PtZrS<sub>4</sub> (P2/m, no. 10) (+1.5% biaxial strain in the (100) plane) was studied in GW (G0W0@PBE), where its calculated minimum vertical band gap equals 1.647 eV. L10 ZnPt (P4/mmm, no. 123) (+2% biaxial strain in the (001) plane, other dimensions held) was studied in LDA (remark: without LO-TO splitting), where its highest-frequency Γ mode without LO–TO splitting equals 191 cm⁻¹. TiZrBa<sub>2</sub>O<sub>6</sub> (P4/mmm, no. 123) (+1.6% uniaxial strain along [001], other dimensions held) was studied in PBE, where its total energy per atom referenced to zero strain equals 2.871 meV atom⁻¹ and its uniaxial stress (+ tensile, − compressive) equals 4.138 GPa. Within PBEsol, HfSi<sub>3</sub>O<sub>8</sub> (Fmm2, no. 42) (at 1.5 GPa) is found to have a maximum first-shell bond length around silicon of 1.619 Å and a volume change of -1.388 %. HfSiC2 (R3m) (+2% biaxial strain in the (0001) plane, other dimensions held) was studied in PBEsol, where its nearest-neighbor distance averaged over all atoms equals 1.984 Å, its distance from hafnium to the closest atom in its first coordination shell equals 2.115 Å and its maximum first-shell bond length around hafnium equals 2.215 Å. CuAl (Pm-3m) was studied in r2SCAN (remark: without LO-TO splitting), where its highest-frequency Γ mode without LO–TO splitting equals 265 cm⁻¹. Within rigid-ion Morse (force field), Al2ZrO5 (Cmcm) (+2.25% shear strain between [100] and [001]) is found to have a total energy per atom referenced to zero strain of 1.705 meV atom⁻¹ and a tangential stress of 2.167 GPa. Within PBEsol, Cs<sub>4</sub>SeS<sub>4</sub> (P-43m, no. 215) (+4.5% biaxial strain in the (111) plane, other dimensions held) is found to have a minimum optical phonon frequency ω<sub>min</sub> at the Γ point (imaginary modes negative) of 23.58 cm⁻¹, a mean electronic dielectric constant ε<sub>∞</sub> of 4.096 and a n<sub>avg</sub> (long-wavelength limit, mean over directions) of 2.024. Within LDA, Zr<sub>2</sub>Hf<sub>5</sub>C<sub>7</sub> (I4/mmm, no. 139) (-3% biaxial strain in the (001) plane) is found to have a density of electronic states g(E) within roughly 0.4 eV on either side of the Fermi level of 0.149 states/eV per atom. Within rVV10, Hg<sub>2</sub>SSe (Amm2, no. 38) (on the lattice of Pb2SSe) is found to have a nearest-neighbor distance averaged over all atoms of 2.665 Å and an avg. NN distance at the Hg site (5 neighbors) of 3.006 Å. Within PBE, W3Ag (P2/m) (+0.5% biaxial strain in the (001) plane) is found to have a maximum first-shell bond length around silver of 3.230 Å and a strain along the (001) plane normal of -0.625 %. Within GFN1-xTB (tight binding), a nanosheet of CuI (+3% uniaxial strain in its plane, at right angles to a shortest lattice vector) is found to have a total energy per atom referenced to zero strain of 3.232 meV atom⁻¹ and a 2D uniaxial stress σ (positive in tension) of 0.688 N/m. Within r2SCAN, SnCu<sub>5</sub> (P-6m2, no. 187) is found to have a calculated E<sub>gap</sub> of 0.0 eV. In the lab, SnCu5 (phase not stated) shows a band gap of 0 eV (metallic, no gap). Within PET-OMAD-S+D3(BJ) (machine-learned potential), SnTiSr<sub>2</sub>O<sub>6</sub> (P4/mmm, no. 123) (+1.12% shear strain between [001] and [100]) is found to have a total energy per atom referenced to zero strain of 0.465 meV atom⁻¹ and a tangential stress of 1.077 GPa. Within SCAN, Bi<sub>3</sub>AsSe<sub>3</sub> (R3m, no. 160) is found to have a volume per atom of 33 Å3/atom. Within LDA, Sn<sub>2</sub>Ge<sub>5</sub>C (R3m, no. 160) (remark: without LO-TO splitting) is found to have a highest-frequency Γ mode without LO–TO splitting of 605 cm⁻¹. GeSb<sub>2</sub>Te<sub>4</sub> (R3m, no. 160) (-3% biaxial strain in the (0001) plane) was studied in rev-vdW-DF2, where its volume per atom equals 30 Å3/atom. Zn<sub>2</sub>SSe (P3m1, no. 156) (-2.4% biaxial strain in the (0001) plane) was studied in Stillinger-Weber (force field), where its volume per atom equals 21 Å3/atom. PbCdSeTe (P3m1, no. 156) was studied in PBE, where its minimum optical phonon frequency ω<sub>min</sub> at the Γ point (imaginary modes negative) equals 18.59 cm⁻¹. Co2RuO4 (Imma) (+1% uniaxial strain along [010]) was studied in CHGNet 0.3.0 (machine-learned potential), where its total energy per atom referenced to zero strain equals 0.308 meV atom⁻¹ and its uniaxial stress (+ tensile, − compressive) equals 0.932 GPa. Nb<sub>5</sub>TaN<sub>6</sub> (P-6m2, no. 187) (at 20 GPa) was studied in PBE, where its volume per atom equals 10 Å3/atom. cubic TiSrO<sub>3</sub> was studied in PBE, where its volume per atom equals 12 Å3/atom. When it is measured, the volume is 11.85 Å³/atom (diffraction). CuLaOSe (P4/nmm, no. 129) (+1% biaxial strain in the (110) plane) was studied in PBE, where its lattice parameter a equals 4.081 Å, its c-axis lattice parameter equals 8.931 Å, its density equals 6.641 g/cm3, its nearest-neighbor distance averaged over all atoms equals 2.461 Å, its distance from selenium to the closest atom in its first coordination shell equals 2.534 Å and its maximum first-shell bond length around selenium equals 2.534 Å. In the lab, unstrained CuLaOSe (P4/nmm) shows a = 4.067, c = 8.801 Å. ZrO<sub>2</sub> (Pca2<sub>1</sub>, no. 29) (+1.6% uniaxial strain along [001]) was studied in PBE, where its maximum first-shell bond length around zirconium equals 2.309 Å and its average transverse strain equals -0.364 %. In<sub>2</sub>Ag (I4/mcm, no. 140) was studied in PBEsol, where its density of electronic states g(E) within roughly 0.2 eV on either side of the Fermi level equals 0.375 states/eV per atom. Within LDA, Sb3AlAs4 (Pmm2) is found to have a density of electronic states g(E) within roughly 0.2 eV on either side of the Fermi level of 0.188 states/eV per atom. Within SCAN, berlinite (AlPO<sub>4</sub>) is found to have a calculated E<sub>gap</sub> of 6.5 eV. As measured, AlPO4 (phase not stated) has an optical gap of 8.1 eV. TiZrO<sub>4</sub> (P-4m2, no. 115) (at 8 GPa) was studied in HSE06, where its calculated E<sub>gap</sub> equals 4.0 eV. Measurements on TiZrO4 (alloy, Pbcn) at ambient pressure find a band gap of 3.65 eV (diffuse reflectance at room temperature). rock-salt InAs (Fm-3m) was studied in PET-MAD-S 1.6 (machine-learned potential), where its volume per atom equals 23 Å3/atom. Experimentally, InAs (F-43m) has a volume of 27.79 Å³/atom (diffraction). Within CHGNet 0.3.0 (machine-learned potential), NbPb<sub>2</sub>LuO<sub>6</sub> (P4/mmm, no. 123) is found to have a minimum optical phonon frequency ω<sub>min</sub> at the Γ point (imaginary modes negative) of -310.7 cm⁻¹. CrSr<sub>2</sub>O<sub>4</sub> (Fmmm, no. 69) was studied in r2SCAN (remark: not the ground state), where its density of electronic states g(E) within roughly 0.4 eV on either side of the Fermi level equals 0.532 states/eV per atom and its highest spin magnetic moment among all atomic sites equals 2.006 Bohr magnetons. AlBN2 (P3m1) (-4.5% biaxial strain in the (0001) plane, other dimensions held) was studied in PBEsol, where its nearest-neighbor distance averaged over all atoms equals 1.605 Å, its distance from nitrogen to the closest atom in its first coordination shell equals 1.503 Å and its maximum first-shell bond length around nitrogen equals 1.861 Å.